| formula | symmetry | system | method | remark | result | measured |
|---|---|---|---|---|---|---|
| NbMoSe2Te2 | P-6m2 | - | optB88-vdW | - | formation energy -0.46 eV/atom | - |
| ordered Ge0.75Si0.25 | P-4m2 | - | GFN1-xTB (tight binding) | - | volume 23.7 Å³/atom | - |
| Cu6ZnGe | P-6m2 | uniaxially strained by -1% along [0001] | LDA | - | density of states within about 0.2 eV of the Fermi level 0.302 states/eV per atom | - |
| Ni2AgCu3 | Pm | +2.4% biaxial strain in the (001) plane | PBEsol | - | volume 12.3 Å³/atom | - |
| ordered W0.2Mo0.8As0.6P0.4 | Cm | - | PBE | - | shortest distance from Mo to its first shell of neighbours 2.455 Å; longest distance from Mo to its first shell of neighbours 2.588 Å | - |
| rhombohedral BaTiO3 | - | under 10 GPa | PBE | - | lowest optical phonon at the zone centre (negative if imaginary) 148.8 cm⁻¹; mean electronic relative permittivity 6.274; long-wavelength refractive index (mean over directions) 2.505; birefringence (extraordinary less ordinary index) -0.052 | BaTiO3 (P4mm) at ambient pressure: refractive index = 2.4 (average), size of the birefringence = 0.064 (single crystal, at 600 nm); BaTiO3 (tetragonal perovskite, P4mm) at ambient pressure: electronic permittivity = 5.3 (single crystal, ellipsometry) |
| NiAg | R-3m | at 1.5 GPa | PBEsol | - | volume 13.4 Å³/atom | - |
| Cd3P2 | P-3m1 | - | LDA | - | density of states within about 0.2 eV of the Fermi level 0.220 states/eV per atom | - |
| ZrNbSi2 | Pmmm | under 5 GPa | r2SCAN | - | density of states within about 0.2 eV of the Fermi level 0.505 states/eV per atom | - |
| YScO3 | P3m1 | - | PBEsol | - | calculated band gap 3.62 eV | YScO3 (amorphous): band gap = 6.0 eV (film) |
| cubic perovskite KBiO3 | Pm-3m | - | PW91 | - | density of states within about 0.2 eV of the Fermi level 0.426 states/eV per atom | - |
| Au5CuSn6 | P-3m1 | - | vdW-DF | - | density of states within about 0.4 eV of the Fermi level 0.386 states/eV per atom | - |
| Na2TiO3 | C2/c | +1% uniaxial strain along [001] | PBEsol | - | hole mass (harmonic mean over directions) 1.428 m_e; energy relative to the unstrained cell 0.581 meV/atom; uniaxial stress, positive in tension 1.659 GPa | - |
| TaRuO4 | Cmmm | - | PBE | doubtful: it includes the strain energy of another functional's geometry | formation energy -1.87 eV/atom | - |
| ordered AlP0.5As0.5 | R3m | - | PBEsol | - | hole mass (harmonic mean over directions) 0.279 m_e; shear modulus (Hill average) 42.48 GPa; Young's modulus (Hill average) 108.1 GPa; elastic constant C11 144.2 GPa; elastic constant C12 51.22 GPa | - |
| ZnTiI6 | R-3 | - | PET-MAD-S 1.6 (machine-learned potential) | without LO-TO splitting | highest zone-center phonon frequency 196 cm-1 | - |
| ordered Cd0.4Zn0.6Se0.8Te0.2 | Imm2 | - | PET-OMAD-S+D3(BJ) (machine-learned potential) | - | volume 24.8 Å³/atom | - |
| BaMnO3 | R3m | +1.5% biaxial strain in the (0001) plane | mBJ | - | largest spin moment on one atom 2.536 μB | unstrained BaMnO3 (hexagonal, P63/mmc): ordered moment = 3 μB (for Mn, 1.8 K) |
| SnSi2O6 | C2 | - | PBE | - | volume 14.9 Å³/atom | - |
| NbPt2Se6 | C2/m | - | vdW-DF-cx | - | volume 21.8 Å³/atom | - |
| CsRb3Fe2O5 | C2/c | - | PBE+U | - | net magnetic moment 0.00 μB/atom | - |
| Ba4HfO6 | R-3c | -0.5% biaxial strain in the (0001) plane | PET-OMat-S+D3(BJ) (machine-learned potential) | - | energy relative to the unstrained cell 0.464 meV/atom; mean in-plane stress, positive in tension -0.813 GPa | - |
| ordered InP0.5Sb0.5 | P3m1 | - | RPBE | doubtful | density of states within about 0.2 eV of the Fermi level 0.045 states/eV per atom | - |
| ordered Ga0.5Al0.5P | Cm | biaxial ε∥ = +3%, (010) plane | GFN1-xTB (tight binding) | - | energy relative to the unstrained cell 16.91 meV/atom; mean in-plane stress, positive in tension 3.994 GPa | - |
| rock salt LaAs | Fm-3m | biaxial ε∥ = +3%, (001) plane | vdW-DF-cx | - | energy relative to the unstrained cell 26.33 meV/atom; mean in-plane stress, positive in tension 4.461 GPa | - |
| BaPSe3 | P21/c | uniaxially strained by -0.8% along [001] | PBE | doubtful | mean electron effective mass 1.00 m_e | - |
| SnGe | P63mc | - | GFN1-xTB (tight binding) | - | shear modulus (Hill average) 23.58 GPa; Young's modulus (Hill average) 63.09 GPa; energy relative to the P3m1 structure -31.41 meV/atom; Poisson's ratio (Hill average) 0.338; Vickers hardness (empirical estimate) 3.560 GPa; longitudinal speed of sound in a polycrystal 4.140 km/s | - |
| Sr2TiRuO6 | P4/mmm | - | LDA | - | volume 11.5 Å³/atom | - |
| Pb2CdBr6 | P3m1 | - | LDA | - | elastic constant C13 14.42 GPa; elastic constant C33 25.89 GPa; elastic constant C44 8.34 GPa | - |
| CuCr2S2Te2 | Cm | - | PBEsol | - | lattice constant a 12.58 Å; lattice constant b 7.266 Å; lattice constant c 7.368 Å; density 5.870 g/cm³; mean distance to the nearest neighbour 2.354 Å; β of the conventional cell 125.1 ° | - |
| ordered AuIn0.5Ga0.5O2 | C2/m | - | PBEsol | - | density of states within about 0.2 eV of the Fermi level 0.143 states/eV per atom | - |
| wurtzite CdS | P63mc | +1% biaxial strain in the (0001) plane | PBE | - | volume 26.4 Å³/atom | unstrained CdS (P63mc): volume = 25.12 Å³/atom (diffraction) |